First-principles data

Q: What does r2SCAN+U give for CrO (P4$_2$/mmc, No. 131)?
A: The volume is 12 Å³ per atom.

Task: estimate the r2SCAN+U result for Tl$_2$VF$_6$ (I4/mmm, No. 139).
Answer: volume 17 Å³ per atom

Task: estimate the DFT (PBE) result for Ca$_2$Ni$_3$B$_6$ (Cmmm, No. 65).
Answer: volume 11 Å³ per atom

Task: estimate the r2SCAN meta-GGA result for CeNBr$_3$ (F222, No. 22).
Answer: volume 48 Å³ per atom

Task: estimate the r2SCAN meta-GGA result for LiCuO2 (C2/m).
Answer: volume 9 Å³ per atom

Q: What does r2SCAN+U give for FePdF$_6$ (P4/mmm, No. 123)?
A: The volume is 15 Å³ per atom.

Measurements on LiTaSiO5 (P21/c) find a volume of 11.91 Å³/atom (diffraction).
Task: estimate the r2SCAN meta-GGA result for LiTaSiO$_5$ (Cc, No. 9).
Answer: volume 12 Å³ per atom

Experiment gives PrGa2 (P6/mmm) a volume of 22.83 Å³/atom (diffraction).
Task: estimate the r2SCAN meta-GGA result for PrGa$_2$ (P6/mmm, No. 191).
Answer: volume 23 Å³ per atom

Task: estimate the r2SCAN meta-GGA result for Mn$_2$Ni$_4$GaSi (R$\bar{3}$m, No. 166).
Answer: volume 12 Å³ per atom

Q: What does r2SCAN meta-GGA give for MgRh$_2$B$_2$ (C2/c, No. 15)?
A: The volume is 14 Å³ per atom.

Q: What does PBE+U give for Fe$_2$OCl$_2$ (Fddd, No. 70)?
A: The volume is 18 Å³ per atom.

In the lab, Sr2GaTaO6 (I4/m) shows a volume of 12.27 Å³/atom (298 K, diffraction).
Task: estimate the HSE06 hybrid DFT result for Sr2GaTaO6 (R-3).
Answer: volume 12 Å³ per atom